Calculations on InSb-I with PET-OMat-S (machine-learned potential) yield a volume of 36.5 Å³ per atom. As measured, InSb (F-43m) has a volume of 34.12 Å³/atom (diffraction).
Calculations on AgInTe2 (I-42d) with SevenNet-l3i5+D3(BJ) (machine-learned potential) yield a volume of 33.4 Å³ per atom. When it is measured, the volume is 33.02 Å³/atom (diffraction).
With PET-OMat-S (machine-learned potential), we obtain for SiSn (R-3m) a volume of 27.6 Å³ per atom.
With LAK, we obtain for ilmenite LiNbO₃ a volume of 11.5 Å³ per atom. Experiment gives it a volume of 11.26 Å³/atom (diffraction).
With MACE-MPA-0 (machine-learned potential), we obtain for TiCo₂Al (P4/mmm) a volume of 12.5 Å³ per atom.
With PET-MAD-S 1.6 (machine-learned potential), we obtain for PdPt₃Ge₂Si₂ (Pm) a volume of 15.7 Å³ per atom.
Calculations on BaAgNiP₂ (I4̄m2) with LDA yield a volume of 18.8 Å³ per atom.
With GGA-PBEsol, we obtain for hcp Hf a volume of 21.5 Å³ per atom. Experimentally, Hf (P63/mmc) has a volume of 22.35 Å³/atom (diffraction).
Calculations on ZnIn3Se3S (Pm-3m) with PET-OMat-S (machine-learned potential) yield a volume of 23.6 Å³ per atom.
Calculations on HfSnO4 (Pmma) with MACE-MPA-0 (machine-learned potential) yield a volume of 20.9 Å³ per atom.
With GGA-PBEsol, we obtain for Zn₂SiO₄-II a volume of 11.4 Å³ per atom. When Zn2SiO4 (R-3) is measured, the volume is 12.46 Å³/atom (diffraction).
With GGA-PBE, we obtain for AgAlTe₂ (R3̄m) a volume of 25.0 Å³ per atom. In experiments on AgAlTe2 (I-42d), the volume is 29.31 Å³/atom (diffraction).